Simulation summary

| formula | space group | case | functional | remark | result | observed |
|---|---|---|---|---|---|---|
| BaYAu$_{2}$ | P4/mmm | in the BaCaAu$_{2}$ lattice | r2SCAN | - | resistivity ρ at 300 K 29.8 μΩ cm | - |
| Ag$_{2}$Te$_{2}$Se | C2/m | - | LDA | - | average DOS within approximately ±0.2 eV of the Fermi level 0.551 states/eV per atom | - |
| Ti$_{3}$HfCu$_{2}$ | P4/mmm | - | PBEsol+SOC | - | average DOS within approximately ±0.2 eV of the Fermi level 1.089 states/eV per atom; largest local spin magnetic moment μ$_{spin}$ 0.654 μB; max. abs. orbital moment on a single atom 0.004 μB | - |
| PbHg$_{3}$TeSe$_{3}$ | Cm | in the CdHg$_{3}$TeSe$_{3}$ lattice | r2SCAN | - | mean nearest-neighbour distance 2.653 angstrom; ⟨d⟩ from the Pb site to its 4 NNs 3.048 angstrom | - |
| AlGa$_{2}$Ge | P4/mmm | - | HSE06 | doubtful | average v$_{F}$ 11.57 10⁵ m/s | - |
| BaHBrCl | Pm | (001)-plane biaxial strain: -1% | PBEsol | - | total energy per atom referenced to zero strain 0.733 meV/atom; average in-plane normal stress (+ tensile, − compressive) -0.447 GPa | - |
| Pd7Pb | I4/mmm | - | PBEsol | - | bulk modulus B 181 GPa | - |
| MgSnF$_{6}$ | P312 | - | vdW-DF2 | - | calculated lowest direct band-gap energy E$_{dir}$ 4.501 eV | - |
| HgSn4Se5 | I4/m | - | PET-MAD-S 1.6 (machine-learned potential) | - | bulk modulus B 52 GPa | - |
| TaHfMo$_{4}$ | P-3m1 | in the TaNbMo$_{4}$ lattice | GAM | - | average DOS within approximately ±0.2 eV of the Fermi level 0.846 states/eV per atom | - |
| Pb$_{2}$HfTiO$_{6}$ | Cm | - | PBEsol | - | hole effective mass (harmonic mean over directions) 1.166 m_e; VRH shear modulus G 49.69 GPa; VRH-averaged elastic modulus E 130.7 GPa; maximum zone-centre phonon frequency ω$_{max}$ of the modelled cell 794.2 cm⁻¹; mixing energy relative to PbHfO$_{3}$ and PbTiO$_{3}$ in the Ima2 structure 4.868 meV/atom; polycrystalline Poisson's ratio ν (Hill average) 0.315 | - |
| Au$_{3}$Pd$_{2}$ | Immm | - | rev-vdW-DF2 | - | average DOS within approximately ±0.2 eV of the Fermi level 0.402 states/eV per atom | - |
| Tl2TeS4 | I4/m | - | r2SCAN | - | CBM effective mass 0.37 m_e | - |
| Pt$_{7}$Ni | Fm-3m | (001)-plane biaxial strain: +2% | MACE-MPA-0 (machine-learned potential) | - | cell volume per atom 15.4 Å³ per atom | - |
| Zr4V4SnGe3 | I4mm | - | PBEsol | - | polycrystalline longitudinal elastic wave velocity v$_{l}$ 5.615 km s⁻¹; polycrystalline transverse sound velocity 2.821 km s⁻¹; Debye temperature (elastic) 365.6 K | - |
| Sn$_{3}$GeS$_{4}$ | Pm | - | SOGGA | - | calculated electronic band gap 0.64 eV | Ge0.25Sn0.75S (Pnma): band gap 1.27 eV (nanostructure, diffuse reflectance) |